Computed values

formula & symmetry & case & functional & remark & result & measured \\
\hline
Mo2S2SeTe & P3m1 & neutral Mo vacancy (site 4 of 4), 36-atom cell & rVV10 & - & mean outward shift of the defect site's first shell of neighbours 0.062 Å; largest shift of a host atom 0.220 Å & - \\
TlAlSSe & R3m & (112̄0) face, 5.5 Å thick & PET-OMAD-S (machine-learned potential) & - & surface energy 0.30 J/m² & - \\
Ag (silver) & Fm3̄m & (0 0 1) face, 10.1 Å thick & SevenNet-0 (machine-learned potential) & - & surface energy 0.84 J/m² & Ag (Fm-3m): mean surface energy = 1.14 J/m² (crystal-vapor) \\
YScN2 & - & (110) film, about 10 Å thick ({100} on the underlying cubic axes), with In for the outermost Y & revTPSS & - & electron affinity 3.69 eV & - \\
WSSe & P3̄m1 & two-dimensional crystal, 3-layer stack & DFT (LDA) & doubtful & ionization potential 5.16 eV & - \\
ordered AlAs₀.₅Sb₀.₅ & Cm & - & DFT (PBE) & - & lattice constant a 14.00 Å; lattice constant b 4.232 Å; lattice constant c 7.329 Å; density 3.894 g/cm³; mean distance to the nearest neighbour 2.539 Å; β of the conventional cell 100.1 ° & - \\
K₂La₂ZrSn₃O₁₂ & I4mm & - & r²SCAN+D3(BJ)-ATM & - & energy of formation -2.71 eV per atom & - \\
spinel zinc gallate & - & cadmium at the gallium position, 1 of 8 replaced & DFT (PBE) & - & lattice constant a 8.532 Å; mean distance from the doped site to its 6 nearest neighbours 2.219 Å; change in volume per atom 2.929 % & - \\
polar orthorhombic zirconia & - & (0 1 0) face, 5.1 Å thick & HSE06@PBE & - & computed smallest direct gap 5.089 eV & bulk ZrO2 (monoclinic, P21/c): smallest direct gap = 5.3 eV (electron energy loss spectroscopy) \\
MnZn & Pm3̄m & (1 1 0) face, 8.3 Å thick & DFT (LDA) & - & density of states within about 0.2 eV of the Fermi level 0.922 states/eV per atom; spin polarisation near the Fermi level -59.49 %; largest spin moment on one atom 3.615 μB & - \\
ordered W₀.₅Mo₀.₅S₂ & P3̄m1 & bismuth at the molybdenum position, 1 of 8 replaced & PBE+D3(BJ) & - & lattice constant a 3.197 Å; lattice constant c 24.06 Å; mean distance from the doped site to its 6 nearest neighbours 2.609 Å; change in volume per atom 2.319 % & - \\
Cs₂AgInCl₂F₄ & I4/mmm & - & DFT (PBEsol) & - & energy of formation -2.03 eV per atom & - \\
LaYS₃ (lanthanum yttrium sulfide) & P3m1 & (112̄0) face, 6.7 Å thick & MACE-MPA-0 (machine-learned potential) & - & surface energy 0.68 J/m² & - \\
WMoS2Se2 & P3m1 & Ta substituting for W, 1 in 4 & vdW-DF-C09 & - & computed widest gap near the Fermi level 0.453 eV; computed gap between filled and empty levels 0.000 eV & WMoS2Se2 (alloy, P63/mmc): optical gap = 1.74 eV (nanostructure, UV-Vis absorbance) \\
Pb₄SnSe₅ & I4/mmm & (1 0 0) face, 6.4 Å thick & DFT (LDA) & - & work function 4.33 eV & - \\
B₂PN & P4̄m2 & sulfur at the phosphorus position, 25% S substitution & DFT (PBE) & - & lattice constant a 2.906 Å; lattice constant c 4.136 Å; mean distance from the doped site to its 4 nearest neighbours 1.933 Å; change in volume per atom -0.493 % & - \\
BaPbH₆ & R3̄m & (112̄0) face, 3.6 Å thick & WC & - & electron affinity 3.45 eV & - \\
W₃Al & Immm & - & DFT (PBE) & - & density of states within about 0.4 eV of the Fermi level 0.623 states/eV per atom & - \\
TiSi (titanium monosilicide) & Cmmm & (1 0 0) face, 10.9 Å thick & RPBE & - & work function 3.76 eV & - \\
HfSiC₂ & R3m & (112̄0) face, 9.9 Å thick & HSE06@PBE & - & ionization potential 4.13 eV & - \\
Si₂GeC & P6₃mc & - & GFN1-xTB (tight binding) & - & density of states within about 0.4 eV of the Fermi level 0.077 states/eV per atom & - \\
VTaC₂ & P4/mmm & (1 1 0) face, 8.7 Å thick & DFT (PBE) & - & mean distance to the nearest neighbour 2.075 Å; distance between the film's outermost nuclei 6.626 Å; shortest distance between two atoms 1.940 Å & - \\
epsilon-gallium telluride & - & germanium at the gallium position (site 1 of 2), 1 of 16 replaced & PBE+D3(BJ) & doubtful: the moment doesn't fit the electron count, so bands are partly filled on this k-mesh & net spin moment of the cell 0.712 μB; largest spin moment on one atom 0.061 μB & - \\
HfTi2N3 & I4/mmm & neutral N interstitial, 30-atom cell & DFT (PBEsol) & - & largest shift of a host atom 0.658 Å & - \\
Cd₃SeS₂ & Imm2 & bromine at the sulfur position, 1 of 10 replaced & MACE-MPA-0+D3(BJ) (machine-learned potential) & - & substitution energy 0.06 eV & - \\
W3Mo2Si10 & C2/m & (100) surface, 8.3 Å film & DFT (PBE) & - & density of states within about 0.2 eV of the Fermi level 0.451 states/eV per atom & - \\
CsRbSnBrCl₅ & Imm2 & - & DFT (PBE) & - & energy of formation -1.52 eV per atom & - \\
InGaAlSb3 & Cm & (010) surface, 6.6 Å film & DFT (PBEsol) & - & surface energy 0.52 J/m² & - \\
ordered Mg₀.₂₅Cd₀.₂₅Zn₀.₅S & P3m1 & (112̄0) face, 9.8 Å thick & revPBE & doubtful: it includes the strain energy of another functional's geometry & surface energy 0.35 J/m² & - \\
MoSeTe & P3̄m1 & two-dimensional crystal, 3-layer stack & optB88-vdW & - & computed smallest direct gap 1.116 eV & - \\
TiNbN₂ & I4₁/amd & (0 0 1) face, 10.7 Å thick & DFT (PBEsol) & - & density of states within about 0.2 eV of the Fermi level 0.491 states/eV per atom & - \\
BiSb₃S₃Te₃ & - & neutral sulfur on the tellurium site (site 1 of 3) in a sheet, 20-atom supercell, elemental reference states & SevenNet-0 (machine-learned potential) & - & defect formation energy -0.13 eV & - \\